Calculated properties

[revTPSS] Ti6N in Cmmm, #65: atomic volume = 14.9 Å³/atom
[LDA] HgLi2GeS2Se2 in C2, #5: atomic volume = 21.7 Å³/atom
[PBEsol] ZnInGa3 in Cm: atomic volume = 19.1 Å³/atom
[MACE-MPA-0+D3(BJ) (machine-learned potential)] LiAlO2 in I-42d: atomic volume = 10.2 Å³/atom; vs experimental value: LiAlO2 (P41212): volume = 10.43 Å³/atom (345 K, diffraction)
[PBEsol+U] Ba2AuO2I in R-3m: atomic volume = 27.5 Å³/atom
[PET-OMAD-S+D3(BJ) (machine-learned potential)] CaAg2Se2 in P-3m1: atomic volume = 21.1 Å³/atom
[HSE06] Al3NPAs in P3m1, #156: atomic volume = 17.5 Å³/atom
[r²SCAN+rVV10] PtSb2 in Fm-3m, #225: atomic volume = 23.6 Å³/atom; vs experimental value: PtSb2 (Pa-3): volume = 22.28 Å³/atom (diffraction)
[PBEsol] AlInPt6 in P4/mmm, #123: atomic volume = 15.2 Å³/atom
[LDA] Pb4Cr in Im-3m, #229 (remark: not the ground state): atomic volume = 26.6 Å³/atom
[PET-OMat-S (machine-learned potential)] CoNb5 in P4/mmm, #123: atomic volume = 17.1 Å³/atom
[N12] Ca3Se2Te in P-3m1, #164: atomic volume = 27.2 Å³/atom
[TM] HgScRbBr6 in P312, #149: atomic volume = 35.9 Å³/atom
[r²SCAN] Pb3Zn2S3Te2 in R3m: atomic volume = 25.1 Å³/atom
[PBEsol] SnTaTi2 in Ama2, #40: atomic volume = 17.6 Å³/atom
[PBEsol] CaIrPd in Imma: atomic volume = 17.8 Å³/atom